Calculated properties

formula  space group  functional  remark  result  expt.
K2TeO3  P31m, no. 157  HSE06  -  formation energy -1.41 eV/atom  -
WCsCl4  P4/mmm, no. 123  r²SCAN+U+rVV10  -  density 3.97 g/cm³  -
NaAs4O6Br  C2/m, no. 12  r²SCAN+rVV10  -  formation energy -1.38 eV/atom  -
CePtAu  C2/m  r²SCAN+rVV10  -  formation energy -0.91 eV/atom  -
tetragonal ZrOS  P4/nmm, no. 129  PBE  -  shear modulus 86.4 GPa; Young's modulus 221 GPa  -
NaOH  P2_1/c, no. 14  r²SCAN+rVV10  -  volume 9.6 Å³/atom  NaOH (P21/m): volume = 10.98 Å³/atom (diffraction)
monoclinic ZnSiO3 pyroxene  -  r2SCAN  -  formation energy -2.46 eV/atom  formation enthalpy = -1262 kJ/mol (monoclinic, 298 K)
Cu2KF6  I4_1/amd, no. 141  r2SCAN  -  volume 14.2 Å³/atom  -
HfCoGa  Pnma  PBE  -  bulk modulus 150 GPa  -
NbFeBr6  P-1, no. 2  r²SCAN+U  the magnetic order is undecided  magnetic moment 0.38 μB/atom  -
Li2SrGeO4  I-42m  r2SCAN  -  calculated least direct gap 5.08 eV  -
WSnBa2O6  Fm-3m, no. 225  r2SCAN  -  calculated band gap 0.73 eV  -
Cs2TlCuF6  Fm-3m  HSE06+D3  -  volume 18.4 Å³/atom  -
BeBaSiO4  P6_3, no. 173  G0W0 with spin-orbit coupling  -  calculated band gap 7.56 eV  -
Cs2LiCuCl4  C2  r2SCAN  -  volume 29.6 Å³/atom  -
VCl2  P-31c, no. 163  r²SCAN+U+rVV10  -  largest atomic moment 2.46 μB; magnetisation 0.00 T; lead of parallel spins over the best other order -77 meV per magnetic atom  -
BeCN2  P3_221, no. 154  r²SCAN+rVV10  -  density 2.40 g/cm³; energy above competing phases 298 meV/atom; cohesive energy 5.65 eV/atom  -
Gd3Pd4  R-3  r2SCAN  -  volume 21.1 Å³/atom  -
LuMn6GaSi5  P4mm  r2SCAN  -  density 6.74 g/cm³; energy above competing phases 89 meV/atom; cohesive energy 4.18 eV/atom; states at Fermi level 0.45 per eV per atom  -
CdAs2O6  P-31m, no. 162  PBE  -  volume 11.6 Å³/atom  volume = 10.91 Å³/atom (293 K, diffraction)
tetragonal YOF  P4/nmm, no. 129  HSE06  -  calculated least direct gap 6.95 eV; density 5.14 g/cm³; energy above competing phases 21 meV/atom  YOF (R-3m): band gap = 7.2 eV (powder); YOF (phase not stated): density = 5.18 g/cm³
Cu3CsSe2  C2/m, no. 12  r²SCAN+rVV10  -  density 6.31 g/cm³; energy above competing phases 30 meV/atom; cohesive energy 3.62 eV/atom  -
Sr2Tl4CsI9  Cm, no. 8  r²SCAN+rVV10  -  density 5.41 g/cm³; energy above competing phases 29 meV/atom; cohesive energy 3.00 eV/atom  -
VTaO4  I4_1md, no. 109  PBE  -  largest atomic moment 1.45 μB; magnetisation 0.35 T; size of the spin polarisation at Fermi level 100 %; lead of parallel spins over the best other order 18 meV per magnetic atom  -
TlK5P2S  Imm2, no. 44  r²SCAN+rVV10  -  magnetic moment 0.00 μB/atom  -
PtUGe  Pnma, no. 62  r2SCAN  -  density 13.94 g/cm³; energy above competing phases -99 meV/atom; cohesive energy 5.87 eV/atom; states at Fermi level 0.56 per eV per atom  -
LiBF4  I-4, no. 82  r²SCAN0  -  calculated least direct gap 11.81 eV; density 1.73 g/cm³; energy above competing phases 8 meV/atom  LiBF4 (orthorhombic): density = 1.967 g/cm³
ReTl2F6  Fm-3m, no. 225  r²SCAN+rVV10  -  formation energy -2.22 eV/atom  -
Ga3K2  I4/mmm, no. 139  PBE  -  magnetic moment 0.00 μB/atom  -
CoLi5N3  C2/m, no. 12  r2SCAN  -  density 2.79 g/cm³; energy above competing phases -21 meV/atom; cohesive energy 3.42 eV/atom  -
A15 Ti3Hg  Pm-3n  PBE  -  magnetic moment 0.00 μB/atom  -
Ti3MgO5  Cm, no. 8  r2SCAN  -  formation energy -2.99 eV/atom  -